Calculated properties

crystal, symmetry, system, theory, remark, result, lab value
BaFeSeO6, C2, spins up-down-up-down, DFT-PBEsol, -, mean nearest-neighbour distance 1.925 Å, -
CrAs (chromium arsenide), I41md, cell parameters taken from VAs, DFT-PBEsol, -, calculated electronic band gap 0.00 eV, "unstrained CrAs (Pnma): band gap = 0 eV (a metal, no gap)"
LiN3 (lithium azide), R-3m, [0001]–[1-100] shear strain: +2.25%, SCAN+rVV10, -, energy difference ΔE with respect to the unstrained lattice -0.379 meV atom⁻¹; shearing stress -0.798 GPa, -
CaAgAs, P-6m2, -, PET-OMAD-S (machine-learned potential), -, elastic stiffness coefficient c44 18.16 GPa; Hill-averaged Poisson ratio 0.299; aggregate compressional wave velocity VP 4.153 km/s; isotropic aggregate VS 2.225 km/s; elastic Debye temperature θD 262.9 K, "CaAgAs (P-62m): Debye temperature = 278 K (single crystal, calorimetric, low-temperature Cp/T fit with T^3 and T^5 terms)"
Co2Ni2Cu3, Imm2, -1.5% strain applied along the [001] axis, EAM (force field), -, energy difference ΔE with respect to the unstrained lattice 1.656 meV atom⁻¹; axial stress under uniaxial loading (tensile positive) -3.233 GPa, -
MoPF6, R-3, -, PBEsol+DMFT, -, long-time d-shell moment in the paramagnet (maximum over sites) 2.891 μB; largest instantaneous d-electron local moment 2.984 μB, -
TiCo2, Cmmm, -, DFT-PBEsol, -, formation energy -0.35 eV per atom, -
NaAl2TaO6, R-3, -, DFT-PBEsol, doubtful, effective mass of electrons 1.73 m₀, -
In2Ga2SnO8, C2/m, -, MACE-MPA-0 (machine-learned potential), doubtful: it relaxed to a cell whose proportions differ from the given one's by over 8%, formation energy -1.76 eV per atom, -
MnTiVO4, Cm, -, DFT-PBEsol, not the ground state, atomic volume 10.2 Å3/atom, -
Co7Ni, Fm-3m, -, revTPSS, -, N(E) within ~0.2 eV of EF 1.094 states/eV per atom; DOS spin polarization near EF -77.22 %; largest atomic spin magnetic moment 1.717 μB, -
FrRb2VTe4, I-42m, -, DFT (r2SCAN), -, atomic volume 45.1 Å3/atom, -